Simulation summary

We ran r2SCAN meta-GGA on CaGeN in No. 164 and found that its incompressibility is 76 GPa. When the 9R elemental lithium (11-20) surface in No. 166 is calculated with r2SCAN+rVV10, the E_vac − E_F is 3.00 eV. As measured, Li (Im-3m) has a work function of 2.9 eV. When Sc2TiN3 in No. 139 is calculated with r2SCAN meta-GGA, the lowest principal plasma energy is 4.96 eV, the principal plasma energy ratio ħω_p,mid/ħω_p,max is 1, the solar-weighted absorptance of a planar surface is 55 %, the visible light transmission (VLT) at 10 nm film thickness is 70 %, the negative of the ratio of the real to the imaginary part of the permittivity at 633 nm is 0.00 and the optical reflectance for 633 nm light is 12 %. We ran r2SCAN meta-GGA on MnAu3Al in P21/m and found that its V/N is 16.4 Å³ per atom.